Calculated properties

When hexagonal NaRh2Zn3 [P6/mmm, no. 191] is calculated with r2SCAN, the volume is 16.4 Å³ per atom. We ran PBE on cubic TmPt2Al [Fm-3m, no. 225] and found that its volume is 17.7 Å³ per atom. We ran HSE06 on cubic LiCrS [F-43m, no. 216] and found that its volume is 16.4 Å³ per atom. When orthorhombic V2O(BO3) [Pnma, no. 62] is calculated with r2SCAN, the volume is 9.7 Å³ per atom. When cubic RbTaCl6 [Fm-3m, no. 225] is calculated with r²SCAN+rVV10, the volume is 43.7 Å³ per atom. When monoclinic Pb2CoWO6 (lead cobalt tungstate) [C2/m, no. 12] is calculated with r²SCAN+U, the volume is 12.8 Å³ per atom. Experimentally, Si (Fd-3m) has a volume of 20.02 Å³/atom (diffraction). When diamond cubic Si [Fd-3m] is calculated with r2SCAN, the volume is 20.2 Å³ per atom. In the lab, GdCu5 (P6/mmm) shows a volume of 15.02 Å³/atom (diffraction). When CaCu5-type GdCu5 is calculated with r2SCAN, the volume is 14.7 Å³ per atom.